DFT results

Calculations on La8Sn2Si (C2/m) with r2SCAN yield a volume of 32.2 Å³/atom.
Calculations on rhombohedral YIn$_{2}$GaI$_{6}$ (R3, #146) with r2SCAN+rVV10 yield a volume of 42.1 Å³/atom.
Calculations on monoclinic Na$_{2}$Cu$_{2}$PaSe$_{4}$ (C2/m, #12) with r2SCAN yield a volume of 22.8 Å³/atom.
With r2SCAN, we obtain for orthorhombic Sc$_{3}$Ni$_{6}$P$_{5}$ (Pmmn, #59) a volume of 13.1 Å³/atom.
With r2SCAN, we obtain for orthorhombic La$_{7}$In$_{3}$ (Immm, #71) a volume of 32.6 Å³/atom.
Calculations on monoclinic Ba$_{3}$Au$_{2}$In$_{4}$ (C2/m, #12) with r2SCAN yield a volume of 31.1 Å³/atom.
Calculations on tetragonal CsK$_{2}$CrO$_{4}$ (I$\bar{4}$2m, #121) with r2SCAN+U yield a volume of 19.7 Å³/atom.
Calculations on trigonal LiCoS$_{2}$ (P$\bar{3}$m1, #164) with r2SCAN yield a volume of 14.2 Å³/atom.
With r2SCAN+U, we obtain for tetragonal copper ferrite (P4$_{1}$22, #91) a volume of 10.6 Å³/atom.
Calculations on hexagonal LaCo$_{3}$CuC (P6/mmm, #191) with r2SCAN yield a volume of 12.6 Å³/atom.
With r2SCAN, we obtain for monoclinic Ca$_{3}$Zn$_{2}$P$_{4}$ (C2/m, #12) a volume of 20.3 Å³/atom.
Calculations on orthorhombic Y$_{2}$Rh$_{5}$Zn$_{5}$ (Pmmm, #47) with r2SCAN yield a volume of 16.5 Å³/atom.
With r2SCAN+rVV10, we obtain for monoclinic C$_{3}$H$_{6}$NO$_{5}$PZn (P2$_{1}$/c, #14) a volume of 9.7 Å³/atom. Experimentally, it has a volume of 9.87 Å³/atom (293 K, diffraction).
Calculations on hexagonal Sc$_{3}$FeIn$_{3}$Ge$_{2}$ (P$\bar{6}$2m, #189) with r2SCAN yield a volume of 19.6 Å³/atom.
Calculations on Mo2Cr21C6 (Fm-3m) with r2SCAN yield a volume of 10.6 Å³/atom.
Calculations on monoclinic Ba$_{4}$SrAg (C2/c, #15) with r2SCAN yield a volume of 54.7 Å³/atom.
Calculations on hexagonal SrTl$_{2}$ (P6$_{3}$/mmc, #194) with r2SCAN yield a volume of 31.5 Å³/atom. Measurements on SrTl2 (P63/mmc) find a volume of 30.53 Å³/atom (diffraction).
With r2SCAN, we obtain for monoclinic MgPdZnGa$_{2}$ (P2$_{1}$/m, #11) a volume of 16.8 Å³/atom.
Calculations on orthorhombic Fe$_{2}$Ni$_{5}$Ir (Pbam, #55) with r2SCAN yield a volume of 11.4 Å³/atom.
With r2SCAN, we obtain for tetragonal MnRh$_{4}$CuAl$_{2}$ (P4/mmm, #123) a volume of 13.2 Å³/atom.
Calculations on tetragonal La$_{2}$CoRh$_{4}$P$_{3}$ (P$\bar{4}$m2, #115) with r2SCAN yield a volume of 16.9 Å³/atom.
With r2SCAN, we obtain for TlIrP2S7 (C2) a volume of 23.8 Å³/atom.
Calculations on FePt6Ag (P4/mmm) with r2SCAN yield a volume of 15.1 Å³/atom.
With r2SCAN, we obtain for hexagonal HfZrAu$_{2}$Ga$_{2}$ (P$\bar{6}$m2, #187) a volume of 18.3 Å³/atom.
With r2SCAN, we obtain for tetragonal Ca$_{2}$Ag$_{5}$Zn$_{2}$Al (P4/mbm, #127) a volume of 19.5 Å³/atom.
With r2SCAN, we obtain for cubic VWMo$_{2}$ (Fm$\bar{3}$m, #225) a volume of 15.1 Å³/atom.
Calculations on monoclinic Ra$_{2}$NiSb$_{2}$ (C2/m, #12) with r2SCAN+rVV10 yield a volume of 34.3 Å³/atom.
Calculations on hexagonal Hf$_{3}$Pd$_{2}$ZnAl$_{3}$ (P$\bar{6}$2m, #189) with r2SCAN yield a volume of 17.3 Å³/atom.
Calculations on SiBr2 (C2/c) with r2SCAN+rVV10 yield a volume of 33.5 Å³/atom. Experimentally, SiBr2 (C2/c) has a volume of 34.42 Å³/atom (250 K, diffraction).
With r2SCAN+rVV10, we obtain for tetragonal LiTlCl$_{4}$ (P$\bar{4}$2c, #112) a volume of 26.5 Å³/atom.
Calculations on ZrTaB4 (P6/mmm) with r2SCAN yield a volume of 9.7 Å³/atom.
With r2SCAN, we obtain for tetragonal Sr$_{2}$CuZn$_{4}$Si$_{3}$ (P$\bar{4}$m2, #115) a volume of 18.7 Å³/atom.